DFT results

Compound	Space group	Case	Theory	Remark	Result	measured
CaGdNi8B2 (calcium gadolinium nickel boride)	P6/mmm, no. 191	-	PBE+U	-	largest atomic spin magnetic moment 6.890 μ_B	-
RbVF3 (rubidium vanadium fluoride)	Pm-3m, no. 221	-	r2SCAN meta-GGA	-	largest atomic spin magnetic moment 2.691 μ_B	-
Eu-Ir-In compound EuIr2In9	P6/mmm, no. 191	-	PBE+U	-	largest atomic spin magnetic moment 6.770 μ_B	-
LuV4Cr3O12	C2/m	-	r2SCAN meta-GGA	-	largest atomic spin magnetic moment 3.610 μ_B	-
NaFeF3 (sodium iron trifluoride)	Cmcm, no. 63	AFM stacking of FM (010) layers	PW91	-	largest atomic spin magnetic moment 3.680 μ_B	NaFeF3 (Pnma): ordered moment = 4.25 μB (for Fe, at 2 K, by neutron diffraction, on a powder)
FeSbO4	F222	+2.4% biaxial strain in the (100) plane, other dimensions held	r2SCAN+rVV10	doubtful: differences from other cells or methods may come from unequal k-meshes, smearings or other settings	largest atomic spin magnetic moment 3.867 μ_B	-
MgMnF4 (magnesium manganese fluoride)	Cmmm, no. 65	+3% [010] uniaxial strain	RPBE	-	largest atomic spin magnetic moment 4.677 μ_B; total energy per atom referenced to zero strain 4.956 meV per atom; axial stress under uniaxial loading (tensile positive) 3.817 GPa	-
CdMnS2 (cadmium manganese sulfide)	P3m1, no. 156	-	DFT (PBEsol)	-	largest atomic spin magnetic moment 4.333 μ_B	-
CoSnO3 (cobalt metastannate)	R-3, no. 148	-	rev-vdW-DF2	not the ground state	largest atomic spin magnetic moment 2.533 μ_B	-
CdVO3 (cadmium vanadium oxide)	Cmmm, no. 65	-	r2SCAN meta-GGA	-	largest atomic spin magnetic moment 1.076 μ_B; total energy with respect to the Cmcm structure 329.2 meV per atom	-
PbFe2TiO6 (lead iron titanium oxide)	R3, no. 146	with the lattice vectors of BaFe2TiO6	DFT (PBEsol)	-	largest atomic spin magnetic moment 3.683 μ_B	-
V2S3Se	-	sheet, +1% biaxial strain in its plane	r2SCAN meta-GGA	-	largest atomic spin magnetic moment 1.103 μ_B; total energy per atom referenced to zero strain 2.329 meV per atom; average in-plane stress (tensile positive) 1.309 N/m	-
Ce2NAs	P3m1, no. 156	-	r2SCAN meta-GGA	-	largest atomic spin magnetic moment 0.877 μ_B	-
MnB4 (manganese tetraboride)	Immm, no. 71	AFM stacking of FM (001) layers	DFT (PBE)	-	largest atomic spin magnetic moment 0.611 μ_B	-
pyrophanite (MnTiO3)	R-3	on the lattice of ZnTiO3	WC	-	largest atomic spin magnetic moment 4.324 μ_B	unstrained MnTiO3 (R-3): ordered moment = 4.529 μB (for Mn, 5 K, neutron powder diffraction)
GdB6 (gadolinium hexaboride)	Pm-3m, no. 221	-	DFT (PBE)	-	largest atomic spin magnetic moment 6.602 μ_B	ordered moment = 6.9 μB (for Gd, by neutron diffraction)
MnPdP2O7	C2/c, no. 15	-	r2SCAN meta-GGA	-	largest atomic spin magnetic moment 4.590 μ_B	-
R-phase BFO	-	under 4 GPa	PBEsol+U	-	largest atomic spin magnetic moment 4.266 μ_B	BiFeO3 (rhombohedrally distorted perovskite, R3c) at ambient pressure: ordered moment = 4.11 μB (single crystal, for Fe)
RbK2MnF5 (rubidium potassium manganese fluoride)	P4/mbm, no. 127	-	PBE+U	-	largest atomic spin magnetic moment 4.610 μ_B	-
KTiH3 (potassium titanium hydride)	Pm-3m, no. 221	-	LDA (VWN)	not the ground state	largest atomic spin magnetic moment 1.289 μ_B	-
Rb2InMnP2 (rubidium indium manganese phosphide)	Cmce, no. 64	-	DFT (PBE)	-	largest atomic spin magnetic moment 3.620 μ_B	-
MnFeIn4O8 (manganese iron indium oxide)	F-43m, no. 216	+2% biaxial strain parallel to (001), zero out-of-plane strain	DFT (PBEsol)	not the ground state	largest atomic spin magnetic moment 4.413 μ_B; total energy per atom referenced to zero strain 9.536 meV per atom; half-trace of the in-plane stress tensor (compression negative) 5.975 GPa	-
K3CoZn2F9	C2/m	-	PBE+U	-	largest atomic spin magnetic moment 2.810 μ_B	-
Mg3NiCr8O16 (magnesium nickel chromium oxide)	Cm, no. 8	-	r2SCAN meta-GGA	-	largest atomic spin magnetic moment 2.860 μ_B	-
Mn	Im-3m	-	r2SCAN meta-GGA	not the ground state	largest atomic spin magnetic moment 1.122 μ_B	Mn (α, I-43m): ordered moment = 1.83 μB (for Mn, site II, noncollinear antiferromagnetic state, Freeman-Watson form factor, neutron diffraction)
Na2CeYSe4 (sodium cerium yttrium selenide)	C2/m, no. 12	-	HSE06 hybrid DFT	-	largest atomic spin magnetic moment 0.988 μ_B	-
CdMnTi2O6 (cadmium manganese titanium oxide)	R3, no. 146	-	DFT (PBE)	-	largest atomic spin magnetic moment 4.006 μ_B	-
CaMn2Ta2O9 (calcium manganese tantalum oxide)	Cmc21, no. 36	-	r2SCAN meta-GGA	-	largest atomic spin magnetic moment 3.790 μ_B	-
Ce-Zn compound CeZn5	P6/mmm, no. 191	+2.4% (11-20) biaxial strain	r2SCAN meta-GGA	-	largest atomic spin magnetic moment 0.937 μ_B	-
Cu3V2CoO6 (copper vanadium cobalt oxide)	C2, no. 5	-	PBE+U	-	largest atomic spin magnetic moment 2.700 μ_B	-
MnFe2NiO6 (manganese iron nickel oxide)	P-1, no. 2	-	r2SCAN meta-GGA	-	largest atomic spin magnetic moment 4.000 μ_B	-
Cu2NiSe3 (copper nickel selenide)	P-6m2, no. 187	under 6 GPa	HSE06 hybrid DFT	doubtful: the run may have ended in a false, metastable or unconverged electronic or spin state	largest atomic spin magnetic moment 1.042 μ_B	-